First-principles data

Q: What does r2SCAN+rVV10 give for titanium cobalt nickel silicide (Ti2CoNiSi4) in Pm, monoclinic?
A: The density of states within about 0.2 eV of the Fermi level is 0.387 states/eV per atom.

Task: estimate the GGA-PBEsol result for Na2CdBr4 in Cmmm.
Answer: bulk modulus 15 GPa

Task: estimate the TASK result for bismuth orthogermanate in I4/mmm, tetragonal.
Answer: median energy of the optical transitions 8.122 eV

Task: estimate the GGA-PBEsol result for intermetallic CoAu2In2 in P-3m1, trigonal.
Answer: energy of formation 0.09 eV per atom

Q: What does HSE06+D3(BJ) give for C14H12O8S4 in P-1, triclinic (+3.6% uniaxial strain along [100])?
A: The calculated smallest direct gap is 1.697 eV.

Task: estimate the r2SCAN+rVV10 result for TiVS2Se2 in P-6m2, hexagonal (remark: doubtful: it includes the strain energy of another functional's geometry).
Answer: energy of formation -1.08 eV per atom

Task: estimate the GGA-PBEsol result for A15 niobium-three-tin (+2% biaxial strain in the (001) plane).
Answer: calculated band gap 0.00 eV
As measured, unstrained Nb3Sn (A15, Pm-3n) has a band gap of 0 eV (a metal, no gap).

Q: What does r2SCAN+D3(BJ) give for C8H22N2O20 in P-1, triclinic (at 1.5 GPa) (remark: doubtful: the cell's symmetry or starting geometry may have kept it from a lower structure)?
A: The hole mass (harmonic mean over directions) is 2.817 m_e.

Task: estimate the vdW-DF2 result for intermetallic Ba4PdCuZn2 in P-6m2, hexagonal.
Answer: density of states within about 0.2 eV of the Fermi level 0.781 states/eV per atom

Task: estimate the HSE result for NaScAg2Cl6 in R3 (at 3 GPa).
Answer: calculated smallest direct gap 4.613 eV

Q: What does v2-sregTM give for ordered Sc3Ga0.5Al0.5 in P-6m2, hexagonal?
A: The density of states within about 0.2 eV of the Fermi level is 1.607 states/eV per atom.

Q: What does GGA-PBEsol give for Hg2SnGeP4 in I-4, tetragonal?
A: The shear modulus (Hill average) is 34.00 GPa, the Young's modulus (Hill average) is 87.83 GPa, the elastic constant C11 is 100.8 GPa, the elastic constant C12 is 54.56 GPa, the elastic constant C13 is 56.01 GPa and the elastic constant C33 is 97.78 GPa.

Q: What does r²SCAN give for intermetallic Ta2TiCo9 in R3m, rhombohedral?
A: The density is 11.30 g/cm³, the mean distance to the nearest neighbour is 2.456 Å, the lattice constant a is 5.088 Å, the lattice constant c is 18.49 Å and the mean distance from the Ti site to its 12 nearest neighbours is 2.545 Å.

Q: What does HSE03+SOC give for intermetallic Zr5WZn2 in I4/mmm, tetragonal (-3% biaxial strain in the (110) plane)?
A: The density of states within about 0.2 eV of the Fermi level is 0.931 states/eV per atom.

Task: estimate the HSE03 result for ordered GeSe0.25Te0.75 in Pmc2_1, orthorhombic (-1.5% biaxial strain in the (001) plane).
Answer: calculated band gap 0.36 eV

Task: estimate the GGA-PBEsol result for intermetallic W4Pd in Fmmm, orthorhombic.
Answer: energy of formation 0.05 eV per atom

Q: What does GGA-PBEsol give for intermetallic ZnHf4In5 in P4/mmm, tetragonal?
A: The lowest optical phonon at the zone centre (negative if imaginary) is 20.97 cm⁻¹.

Q: What does r²SCAN give for Sc5Ga3N8 in C222?
A: The calculated smallest direct gap is 1.513 eV.

Task: estimate the vdW-DF-C09 result for Sc4SbTe4 in I4/m, tetragonal.
Answer: density of states within about 0.2 eV of the Fermi level 0.371 states/eV per atom

Task: estimate the HSE result for ilmenite lithium metaniobate (+5.4% shear strain between [1-100] and [0001]).
Answer: calculated smallest direct gap 5.586 eV, energy relative to the unstrained cell 1.804 meV/atom and shear stress 0.933 GPa
Experiment gives unstrained LiNbO3 (R3c) a smallest direct gap of 4.0 eV (single crystal, 298 K, direct transition).

Task: estimate the HSE result for SrCaPd2Ga4Si2 in C2, monoclinic.
Answer: calculated band gap 0.00 eV

Task: estimate the r²SCAN result for Ru2Mo2Si3Ge in P4mm, tetragonal (remark: doubtful: a label or description may not fit the structure that was computed).
Answer: mean distance from the Ru site to its first shell of neighbours 2.677 Å

Q: What does HSE06+D3 give for carbon dioxide in Pa-3, cubic (remark: without LO-TO splitting)?
A: The top optical phonon is 2455 cm⁻¹.
Experiment gives CO2 (alpha-CO2 (cubic), Pa-3) a highest zone-centre phonon of 2344 cm⁻¹ (film, 65 K, infrared transmission spectroscopy).

Task: estimate the r2SCAN+D4 result for BaAs2O4 in R-3m, rhombohedral.
Answer: volume 16.8 Å³ per atom

Q: What does PET-OMat-S (machine-learned potential) give for PtCuPTe2 in Cmc2_1, orthorhombic (+1% biaxial strain in the (100) plane)?
A: The energy relative to the unstrained cell is 1.583 meV/atom and the mean in-plane stress, positive in tension is 1.175 GPa.

Task: estimate the rev-vdW-DF2 result for Pd2SbTe3 in P-3m1, trigonal.
Answer: density of states within about 0.4 eV of the Fermi level 0.504 states/eV per atom

Q: What does rMS-RPBEl give for PbHg3Te4 in Amm2 (Imm2 order) (remark: doubtful: it includes the strain energy of another functional's geometry)?
A: The energy relative to the Amm2 order is 0.054 meV/atom.

Q: What does SG4 give for B7N2P5 in I-4m2, tetragonal?
A: The volume is 9.8 Å³ per atom.

Task: estimate the r2SCAN+SOC result for palladium diselenide in Pa-3, cubic (at 10 GPa).
Answer: volume 18.5 Å³ per atom
Experimentally, PdSe2 (Pbca) at ambient pressure has a volume of 21.20 Å³/atom (diffraction).

Task: estimate the rMS-RPBEl result for magnesium lanthanum tantalum oxide (Mg2LaTaO6) in R-3, rhombohedral.
Answer: volume 13.1 Å³ per atom

Q: What does GGA-PBEsol give for hexagonal dieuropium trioxide?
A: The density is 8.329 g/cm³, the mean distance to the nearest neighbour is 2.313 Å, the lattice constant a is 3.735 Å, the lattice constant c is 5.808 Å and the mean distance from the Eu site to its 7 nearest neighbours is 2.404 Å.
In the lab, Eu2O3 (Ia-3) shows a density of 7.29 g/cm³.

Task: estimate the WC result for ordered Si2.5Ge0.5N4 in Cc, monoclinic.
Answer: calculated smallest direct gap 4.202 eV